Simulation summary

Within PBEsol, TiCoGe [P-62m] (-3.6% uniaxial strain along [11-20]) (remark: without LO-TO splitting) is found to have a highest Γ-point phonon frequency of 335 cm^-1. A15 Mo$_{3}$Si was studied in PBEsol (remark: without LO-TO splitting), where its highest Γ-point phonon frequency equals 339 cm^-1. Sn$_{3}$SiGe$_{4}$ [Cm, monoclinic] (1.5 GPa) was studied in PBEsol (remark: without LO-TO splitting), where its highest Γ-point phonon frequency equals 341 cm^-1. open-framework Si (Si24) (uniaxially strained by +0.8% along [010]) was studied in BEEF-vdW (remark: without LO-TO splitting), where its highest Γ-point phonon frequency equals 517 cm^-1. In experiments on unstrained Si (diamond cubic, Fd-3m), the highest zone-centre phonon is 520 cm⁻¹ (single crystal, micro-Raman). Within SevenNet-0 (machine-learned potential), Mg$_{3}$Sc$_{4}$Rh [P4/mmm, tetragonal] (remark: doubtful: it relaxed to a cell whose proportions differ from the given one's by over 8%; without LO-TO splitting) is found to have a highest Γ-point phonon frequency of 207 cm^-1. VW [Fd$\bar{3}$m, cubic] (+1.5% (111) biaxial strain) was studied in PET-OMat-S (machine-learned potential) (remark: without LO-TO splitting), where its highest Γ-point phonon frequency equals 277 cm^-1. Pt$_{2}$Cl$_{5}$F$_{3}$ [Cm, monoclinic] was studied in r2SCAN (remark: without LO-TO splitting), where its highest Γ-point phonon frequency equals 639 cm^-1. Within PBEsol, CuPd2In3 [P-3m1] (remark: without LO-TO splitting) is found to have a highest Γ-point phonon frequency of 161 cm^-1. Within rVV10, PtSSe [Pmn2$_{1}$, orthorhombic] (remark: without LO-TO splitting) is found to have a highest Γ-point phonon frequency of 301 cm^-1. Within vdW-DF-cx, B2 RuSi (uniaxially strained by -3.6% along [111]) (remark: without LO-TO splitting) is found to have a highest Γ-point phonon frequency of 341 cm^-1. Within PBEsol, tetragonal Fe2B [I4/mcm] (at 8 GPa) (remark: without LO-TO splitting) is found to have a highest Γ-point phonon frequency of 611 cm^-1. BaSrNb$_{2}$O$_{6}$ [Fm$\bar{3}$m, cubic] (7.5 GPa) was studied in r2SCAN (remark: without LO-TO splitting), where its highest Γ-point phonon frequency equals 773 cm^-1. Within r2SCAN, Nb₂MnVPt₄ [Cmmm] (remark: without LO-TO splitting) is found to have a highest Γ-point phonon frequency of 243 cm^-1. YMoN$_{3}$ [Ama2, orthorhombic] was studied in PET-MAD-S 1.6 (machine-learned potential) (remark: without LO-TO splitting), where its highest Γ-point phonon frequency equals 909 cm^-1. Within HSE06, hexagonal perovskite BaNiO₃ (ε_[0001] = -1%, uniaxial) (remark: without LO-TO splitting) is found to have a highest Γ-point phonon frequency of 670 cm^-1. Within r2SCAN, BaMg$_{2}$SeS$_{2}$ [Immm, orthorhombic] (uniaxially strained by +1.5% along [001]) (remark: without LO-TO splitting) is found to have a highest Γ-point phonon frequency of 295 cm^-1.